Within r2SCAN, V2CGa in R-3m, No. 166 is found to have a computed E_gap of 0.0 eV.

CuAgMnSiTe4 in I-4 (on the lattice of CuAgHgSiTe4) was studied in PBEsol, where its computed E_gap equals 0.0 eV.

CdZn2Te3 in P3m1, No. 156 (at 1.5 GPa) was studied in r2SCANh, where its computed E_gap equals 2.0 eV.

Pb2Be2SSe3 in P3m1, No. 156 was studied in B3LYP, where its computed E_gap equals 1.1 eV.

Al3Ge in Fm-3m, No. 225 was studied in vdW-DF-cx, where its computed E_gap equals 0.0 eV.

Within r2SCANh, RbBa2TaO5 in Immm, No. 71 (+1.6% biaxial strain in the (010) plane) is found to have a computed E_gap of 4.4 eV.

Within HSE06, La2Mn2O3Te2 in I4/mmm (on the lattice of La2Mn2O3Se2) is found to have a computed E_gap of 1.9 eV.

BaNa2Mg in Fm-3m, No. 225 was studied in PBEsol, where its computed E_gap equals 0.0 eV.

PbGeSi4 in Cm was studied in HSE06, where its computed E_gap equals 0.5 eV.

Within r2SCAN, Sr3CaAu4As4 in C2/m is found to have a computed E_gap of 0.0 eV.

NaGeSb in P63mc was studied in HSEsol+SOC, where its computed E_gap equals 0.4 eV.

LaAuAs in I4_1md, No. 109 was studied in HSE06, where its computed E_gap equals 0.0 eV.

Within r2SCAN+D3(BJ), Ga5N4 in R-3m, No. 166 is found to have a computed E_gap of 0.0 eV.

Within HSE06, Ca3SeSi2C in Cmmm is found to have a computed E_gap of 0.0 eV.

Within r2SCANh+SOC, MgZnIn4O8 in F-43m, No. 216 (-0.75% uniaxial strain along [111]) is found to have a computed E_gap of 3.1 eV.

Fe5Ga in Cmmm, No. 65 (-0.8% biaxial strain in the (001) plane) was studied in r2SCAN+rVV10, where its computed E_gap equals 0.0 eV.

silver gallium oxide in C2/m, No. 12 was studied in evGW0@r2SCAN, where its computed E_gap equals 2.2 eV. Experimentally, AgGaO2 (α, delafossite, R-3m) has a band gap of 2.38 eV.

Within HSE06, NaMg2GaO4 in I-42m, No. 121 is found to have a computed E_gap of 4.8 eV.

BeZnHg4TeSe5 in Cm was studied in HSE06, where its computed E_gap equals 0.7 eV.

IrSnTe4 in C2/m (+4.5% uniaxial strain along [001]) was studied in HSE06, where its computed E_gap equals 0.0 eV.

Si7Ge in I-42m, No. 121 was studied in HSE06, where its computed E_gap equals 1.1 eV.

Within HSE06, Ca2AsI in R3m is found to have a computed E_gap of 2.4 eV.

MgS2O6 in R3, No. 146 was studied in HSE06+D3(BJ), where its computed E_gap equals 6.9 eV.

AsP in P-3m1, No. 164 (at 4 GPa) was studied in r2SCAN+D3(BJ), where its computed E_gap equals 0.0 eV. In the lab, P0.5As0.5 (alloy, Cmce) at ambient pressure shows a band gap of 0.26 eV (absorption edge from polarised infrared reflection).

Within HSEsol, Y2Hf2RuIr3 in I4mm, No. 107 is found to have a computed E_gap of 0.0 eV.

Within MGGAC, In2Al3As5 in R-3m is found to have a computed E_gap of 0.0 eV.

Within PBEsol, Cd3HgTe4 in R3m, No. 160 (at 1 GPa) is found to have a computed E_gap of 0.2 eV. Measurements on Cd0.75Hg0.25Te (alloy, F-43m) find an optical gap of 1.03 eV (film, electrodeposited, annealed at 300 C, optical absorption).

Within SCAN, RbFeF6 in R-3m, No. 166 is found to have a computed E_gap of 2.1 eV.

Within HISS, Zn2Sn2S3Se in Cm is found to have a computed E_gap of 1.8 eV.

Within AM05, In2S3 in R-3c (+1% biaxial strain in the (10-10) plane) is found to have a computed E_gap of 0.3 eV. When unstrained In2S3 (β, I41/amd) is measured, the band gap is 2.0 eV.

Pb3MgSeTe3 in Amm2, No. 38 was studied in HSE06, where its computed E_gap equals 1.1 eV.

Within PBEsol+SOC, TaNbSiC3 in P3m1, No. 156 is found to have a computed E_gap of 0.0 eV.